Computed values

Formula & Symmetry & System & Method & Volume [Å³ per atom] & measured \\
\hline
F$_6$PdSr & Fm-3m, no. 225 & +2% biaxial strain in the (001) plane & DFT-HSE06 & 21 & - \\
Al$_2$GaSb$_3$ & Imm2, no. 44 & - & DFT-PBEsol & 29 & - \\
VW$_3$ & Immm, no. 71 & - & WC & 15 & - \\
SnV$_3$ & P4/mmm, no. 123 & - & r2SCAN+SOC & 15 & SnV3 (Pm-3n): volume 14.99 Å³/atom (diffraction) \\
AlGaN$_4$Sc$_2$ & C2/m, no. 12 & +2.4% biaxial strain in the (001) plane & DFT-PBEsol & 10 & - \\
Li3LuSc2Te6 & P-31m & - & MACE-MPA-0 (machine-learned potential) & 27 & - \\
CoMnNi$_4$ & Pmm2, no. 25 & at 20 GPa & DFT-HSE06 & 11 & - \\
GaHf$_2$Sb$_3$ & P-4m2, no. 115 & at 4.5 GPa & HISS & 21 & - \\
Br$_2$Sr$_2$Te & R-3m, no. 166 & - & rev-vdW-DF2 & 37 & - \\
PbAg2Se2 & P-3m1 & - & DFT-HSE06 & 25 & - \\
rubidium lead iodide & I4/mcm, no. 140 & - & DFT (LDA) & 44 & - \\
Hf3AuAl3Si2 & P-62m & - & optB88-vdW & 17 & - \\
C$_2$RhY & Amm2, no. 38 & -1% uniaxial strain along [010] & r2SCAN+D3(BJ)-ATM+SOC & 13 & - \\
GeSi3C3Sn & Cm & +0.5% biaxial strain in the (010) plane & DFT-PBEsol & 14 & - \\
Zr3RhZn3Ge2 & P-62m & - & DFT-r2SCAN & 17 & - \\
AgO$_4$PbSc & I-4, no. 82 & - & SevenNet-l3i5 (machine-learned potential) & 19 & - \\